r2SCAN meta-GGA run on SrZnF4 (#88) finished: ∂E_g/∂p = 58.3 meV/GPa, theoretical volume deformation potential of the band gap a_V = -3.84 eV, theoretical a_V (lowest direct gap) = -3.84 eV, bulk modulus = 65.9 GPa
r2SCAN+rVV10 run on InSnF3 (Cmcm) finished: ∂E_g/∂p = -382 meV/GPa, theoretical volume deformation potential of the band gap a_V = 6.12 eV, theoretical a_V (lowest direct gap) = 6.88 eV, bulk modulus = 16.0 GPa
r2SCAN+rVV10 run on Ag3PSe4 (I-42m) finished: ∂E_g/∂p = 36.4 meV/GPa, theoretical volume deformation potential of the band gap a_V = -2.02 eV, theoretical a_V (lowest direct gap) = -1.58 eV, bulk modulus = 55.4 GPa
r2SCAN+U run on FeCrF6 (#148) finished: ∂E_g/∂p = 8.2 meV/GPa, theoretical volume deformation potential of the band gap a_V = -0.25 eV, theoretical a_V (lowest direct gap) = -0.32 eV, log-log slope of magnetic moment versus volume = -0.01, bulk modulus = 30.6 GPa
r2SCAN+rVV10 run on La6CrGe2Se14 (#1) finished: ∂E_g/∂p = -18.3 meV/GPa, theoretical volume deformation potential of the band gap a_V = 1.04 eV, theoretical a_V (lowest direct gap) = 0.66 eV, log-log slope of magnetic moment versus volume = 0.08, bulk modulus = 56.9 GPa
r2SCAN meta-GGA run on K2Mg(SeO4)2·6H2O (#14) finished: ∂E_g/∂p = 74.0 meV/GPa, theoretical volume deformation potential of the band gap a_V = -1.88 eV, theoretical a_V (lowest direct gap) = -2.12 eV, bulk modulus = 25.4 GPa
r2SCAN meta-GGA run on La2SiO5 (C2/c) finished: ∂E_g/∂p = 66.7 meV/GPa, theoretical volume deformation potential of the band gap a_V = -4.75 eV, theoretical a_V (lowest direct gap) = -4.75 eV, bulk modulus = 71.2 GPa
r2SCAN+U run on Ni2FeAsO6 (#146) finished: ∂E_g/∂p = 1.4 meV/GPa, theoretical volume deformation potential of the band gap a_V = -0.30 eV, theoretical a_V (lowest direct gap) = -0.28 eV, log-log slope of magnetic moment versus volume = 0.06, bulk modulus = 206 GPa
r2SCAN meta-GGA run on Sr3MoO6 (R-3) finished: ∂E_g/∂p = 16.7 meV/GPa, theoretical volume deformation potential of the band gap a_V = -1.70 eV, theoretical a_V (lowest direct gap) = -1.72 eV, bulk modulus = 102 GPa
r2SCAN meta-GGA run on NaSm3GeS7 (#173) (remark: 4f levels left out) finished: ∂E_g/∂p = -33.8 meV/GPa, theoretical volume deformation potential of the band gap a_V = 2.29 eV, theoretical a_V (lowest direct gap) = 1.86 eV, bulk modulus = 67.8 GPa
r2SCAN meta-GGA run on Ca3Al2Ge3O12 garnet finished: ∂E_g/∂p = 46.7 meV/GPa, theoretical volume deformation potential of the band gap a_V = -7.23 eV, theoretical a_V (lowest direct gap) = -7.23 eV, bulk modulus = 155 GPa
r2SCAN meta-GGA run on Rb2CuFe(CN)6 (#139) finished: ∂E_g/∂p = 105 meV/GPa, theoretical volume deformation potential of the band gap a_V = -4.69 eV, theoretical a_V (lowest direct gap) = -4.45 eV, log-log slope of magnetic moment versus volume = 0.04, bulk modulus = 44.7 GPa
r2SCAN+U run on Sn2MoO6 (#136) finished: ∂E_g/∂p = 3.2 meV/GPa, theoretical volume deformation potential of the band gap a_V = -0.70 eV, theoretical a_V (lowest direct gap) = -0.70 eV, log-log slope of magnetic moment versus volume = 0.20, bulk modulus = 219 GPa
r2SCAN+U run on kieserite-type FeSO4·H2O finished: ∂E_g/∂p = -13.4 meV/GPa, theoretical volume deformation potential of the band gap a_V = 0.63 eV, theoretical a_V (lowest direct gap) = 0.68 eV, log-log slope of magnetic moment versus volume = 0.01, bulk modulus = 46.9 GPa; vs lab value: bulk modulus = 45.2 GPa (high-pressure XRD)
r2SCAN+rVV10 run on C16H17NO2S (#4) finished: ∂E_g/∂p = -118 meV/GPa, theoretical volume deformation potential of the band gap a_V = 1.28 eV, theoretical a_V (lowest direct gap) = 0.95 eV, bulk modulus = 10.9 GPa
r2SCAN+rVV10 run on C14H12Br2N2Pb (#15) finished: ∂E_g/∂p = -53.2 meV/GPa, theoretical volume deformation potential of the band gap a_V = 0.70 eV, theoretical a_V (lowest direct gap) = 0.68 eV, bulk modulus = 13.1 GPa
r2SCAN meta-GGA run on Ag2TiTe3O12 (#12) finished: ∂E_g/∂p = 37.9 meV/GPa, theoretical volume deformation potential of the band gap a_V = -5.02 eV, theoretical a_V (lowest direct gap) = -4.22 eV, bulk modulus = 132 GPa
r2SCAN meta-GGA run on tetragonal BaMoO4 finished: ∂E_g/∂p = 1.2 meV/GPa, theoretical volume deformation potential of the band gap a_V = -0.08 eV, theoretical a_V (lowest direct gap) = -0.08 eV, bulk modulus = 63.2 GPa; vs lab value: bulk modulus = 56 GPa (scheelite, high-pressure synchrotron powder X-ray diffraction)
r2SCAN+rVV10 run on K2AgBi (#63) finished: ∂E_g/∂p = 175 meV/GPa, theoretical volume deformation potential of the band gap a_V = -3.32 eV, theoretical a_V (lowest direct gap) = -2.93 eV, bulk modulus = 19.0 GPa
r2SCAN meta-GGA run on Sr4V2O4(Se2O5)(SeO3)4 (Fdd2) finished: ∂E_g/∂p = -17.1 meV/GPa, theoretical volume deformation potential of the band gap a_V = 0.52 eV, theoretical a_V (lowest direct gap) = 0.31 eV, bulk modulus = 30.3 GPa
r2SCAN+U run on α-Ni2P2O7 finished: ∂E_g/∂p = -1.6 meV/GPa, theoretical volume deformation potential of the band gap a_V = 0.22 eV, theoretical a_V (lowest direct gap) = 0.05 eV, log-log slope of magnetic moment versus volume = 0.01, bulk modulus = 135 GPa
r2SCAN+rVV10 run on MnSbS2Br (#12) finished: ∂E_g/∂p = 4.9 meV/GPa, theoretical volume deformation potential of the band gap a_V = -0.20 eV, theoretical a_V (lowest direct gap) = -1.09 eV, log-log slope of magnetic moment versus volume = 0.12, bulk modulus = 40.6 GPa
r2SCAN+U run on hexagonal TlNiF3 (#194) finished: ∂E_g/∂p = -5.1 meV/GPa, theoretical volume deformation potential of the band gap a_V = 0.38 eV, theoretical a_V (lowest direct gap) = 0.42 eV, log-log slope of magnetic moment versus volume = 0.04, bulk modulus = 74.5 GPa
r2SCAN meta-GGA run on ThB4O8 (#15) finished: ∂E_g/∂p = 27.8 meV/GPa, theoretical volume deformation potential of the band gap a_V = -4.62 eV, theoretical a_V (lowest direct gap) = -5.75 eV, bulk modulus = 166 GPa